Within r2SCAN+U, KSrTiOsO6 (P4mm) is found to have a V/N of 12 Å3/atom.
orthorhombic Cs₄EuMgTe₄ (I222) was studied in DFT (PBE), where its V/N equals 50 Å3/atom.
trigonal Li₃Sc₃C₂Cl₄ (P3̄m1) was studied in DFT (r2SCAN), where its V/N equals 15 Å3/atom.
Within r2SCAN+rVV10, NaLiS (P-43m) is found to have a V/N of 19 Å3/atom.
Within r2SCAN+rVV10, PbFCl-type zirconium oxide sulfide is found to have a V/N of 14 Å3/atom. In experiments on ZrOS (P213), the volume is 15.40 Å³/atom (diffraction).
Within DFT (PBE), trigonal SrMg₂Bi₂ (P3̄m1) is found to have a V/N of 33 Å3/atom.
orthorhombic HfZn₂Ga₂ (Cmmm) was studied in DFT (PBE), where its V/N equals 16 Å3/atom.
Within DFT (PBE), rhombohedral Re₃S₂Cl₅ (R3) (spin polarization neglected) is found to have a V/N of 32 Å3/atom.